First-principles data

formula & symmetry & case & method & mean atomic volume [Å^3/atom] & observed \\
\hline
N16 O9 W1 Zr15 & R3, rhombohedral & - & DFT (PBEsol) & 12.5 & - \\
Cr3 Ge2 Ru2 & P4/mmm, tetragonal & - & r2SCAN meta-GGA & 14.4 & - \\
Co1 Sc1 Te1 & F$\bar{4}$3m, cubic & - & r2SCAN meta-GGA & 18.1 & - \\
Nb8Si11As5 & P4mm & - & r2SCAN meta-GGA & 15.9 & - \\
C11b molybdenum digermanide & - & - & r2SCAN meta-GGA & 15.0 & MoGe2 (Pnma): volume = 15.65 Å³/atom (diffraction) \\
(NH4)7Cu(NH3)(IO4)8 & P1 & - & HSE06+D3 & 11.4 & - \\
Al2 Hf1 O5 & Cmcm, orthorhombic & - & r2SCAN meta-GGA & 11.0 & - \\
As2 Ga1 In1 & I$\bar{4}$2d, tetragonal & - & r²SCAN+rVV10 & 25.1 & - \\
Al4 Ir12 Si1 Zn7 & P$\bar{3}$m1, trigonal & - & r2SCAN meta-GGA & 13.4 & - \\
In1 Mn2 N1 & Cmcm, orthorhombic & - & r2SCAN meta-GGA & 14.8 & - \\
CsNi12CuZn9As2 & P4/mmm & - & r2SCAN meta-GGA & 13.6 & - \\
Mo2 O26 W4 Y5 & P$\bar{1}$, triclinic & - & r²SCAN+U & 14.4 & - \\
A15 Ti$_3$Pt & - & - & r2SCAN meta-GGA & 15.9 & volume = 15.91 Å³/atom (diffraction) \\
In2 O11 Ti5 & P2$_1$/m, monoclinic & - & r²SCAN+U+rVV10 & 16.3 & - \\
Ce1 O4 Pt2 & I4$_1$/a, tetragonal & - & r²SCAN+U & 12.7 & - \\
Ir3 Os1 Y2 & R$\bar{3}$m, rhombohedral & - & r2SCAN meta-GGA & 17.9 & - \\
Ba2 C1 F12 Li1 O3 Rb1 Th4 & Cmmm, orthorhombic & - & r²SCAN+rVV10 & 15.2 & - \\
Ba2 H2 Lu1 O4 Sc1 & P3$_1$21, trigonal & - & r2SCAN meta-GGA & 14.9 & - \\
KFe12As6 & P-31m & - & r2SCAN meta-GGA & 15.4 & - \\
YPtSb & F-43m & - & r2SCAN meta-GGA & 24.6 & volume = 23.05 Å³/atom (diffraction) \\
As16 Pd5 Pt3 & P$\bar{1}$, triclinic & spin-restricted & r²SCAN+rVV10 & 18.0 & - \\
cadmium hydroxyfluoride & Pnma, orthorhombic & - & HSE06+D3 & 11.9 & - \\
Ti$_3$CuC$_2$ MAX phase & - & - & DFT (PBEsol) & 11.7 & - \\
Gd1 O6 Os1 Sr2 & C2/m, monoclinic & - & r2SCAN meta-GGA & 14.1 & - \\